Simulation summary

crystal	symmetry	system	functional	remark	result	measured
Hf2Sn2S7Te	Cm	-	LAK	doubtful: it includes the strain energy of another functional's geometry	ΔEf -1.02 eV per atom	-
Cd2SeTe	R3m	+2.4% biaxial strain in the (0001) plane	bond-order (force field)	-	E_strained − E_unstrained 9.091 meV atom⁻¹; mean biaxial stress (tension positive) 1.904 GPa	-
hcp silver	P6_3/mmc	-	PET-MAD-S 1.6 (machine-learned potential)	-	cell volume per atom 17.5 Å³/atom	volume = 17.81 Å³/atom (diffraction)
La2ScAlO6	P4/mmm	-	CHGNet 0.3.0 (machine-learned potential)	without LO-TO splitting	maximum zone-center phonon frequency (no LO-TO splitting) 713 cm⁻¹	-